Calculated properties

formula & space group & case & experiment & method & remark & result \\
\hline
MgCuAl$_4$O$_8$ & F$\bar{4}$3m & +2% uniaxial strain along [001] & - & PW91 & - & net magnetic moment μ 0.07 μB per atom \\
SnBi & R$\bar{3}$m & - & - & PBE & - & electronic density of states near the Fermi level (within about 0.2 eV) 0.604 states/eV per atom; Fermi velocity averaged over the Fermi surface 11.45 10⁵ m/s; energy relative to the Cmce phase 68.39 meV per atom \\
TaCuAl & Amm2 & at 2 GPa & - & r2SCAN & - & electronic density of states near the Fermi level (within about 0.4 eV) 0.518 states/eV per atom \\
WNb$_2$CN$_2$ & C2 & - & - & PET-MAD-S 1.6 (machine-learned potential) & - & bulk modulus K 270 GPa \\
Na$_3$CoO$_3$ & I$\bar{4}$3m & -1.5% uniaxial strain along [001] & - & SevenNet-l3i5 (machine-learned potential) & - & E$_{strain}$ 0.563 meV per atom; σ (uniaxial, tension positive) -0.773 GPa \\
Ca$_2$LaCP & P4mm & at 6 GPa & - & r2SCAN & - & electronic density of states near the Fermi level (within about 0.2 eV) 0.271 states/eV per atom \\
pyrite-type RuTe$_2$ & - & - & volume = 21.75 Å³/atom (diffraction) & PET-OMat-S (machine-learned potential) & - & mean atomic volume 22.4 Å^3/atom \\
chalcopyrite CuGaSe2 & I-42d & - & band gap = 1.68 eV (chalcopyrite, 300 K) & HSE06 & - & calculated bandgap energy 1.15 eV \\
In$_4$Te$_2$SeS & Pm & - & - & MACE-MPA-0+D3(BJ) (machine-learned potential) & without LO-TO splitting & highest phonon wavenumber at q = 0 (without LO–TO splitting) 252 cm⁻¹ \\
Al$_4$Te$_2$SeS & P3m1 & -2% uniaxial strain along [1-100] & - & PBE+D3(BJ) & - & hole conductivity effective mass (directional harmonic mean) 0.309 m_0; E$_{strain}$ 2.621 meV per atom; σ (uniaxial, tension positive) -1.564 GPa \\
PbSn$_9$ & C2 & - & - & PET-OMat-S (machine-learned potential) & - & bulk modulus K 42 GPa \\
Ti$_4$VCrC$_4$ & C2/m & -3.6% biaxial strain in the (001) plane & - & r2SCAN & - & electronic density of states near the Fermi level (within about 0.2 eV) 0.466 states/eV per atom \\